Computed values

Within rVV10+SOC, NbCoSe₂ in P4̄m2 (under biaxial strain of +2.4% in the (001) plane) is found to have a total magnetic moment per atom of 0.10 μB per atom.
Within vdW-DF-cx, Mn₂Ir₃Zn in P4/mmm (remark: not the ground state) is found to have a total magnetic moment per atom of 0.23 μB per atom.
Within DFT (PBEsol), SmFe2C2 in I4/mmm (+1.5% biaxial strain in the (100) plane) is found to have a total magnetic moment per atom of 1.08 μB per atom.
Within r²SCAN+rVV10, tetragonal SrRuO₃ in I4/mcm (external pressure of 3 GPa) is found to have a total magnetic moment per atom of 0.40 μB per atom. Experiment gives SrRuO3 (orthorhombic perovskite, Pnma) at ambient pressure a saturation moment per atom of 0.32 μB (single crystal, magnetization).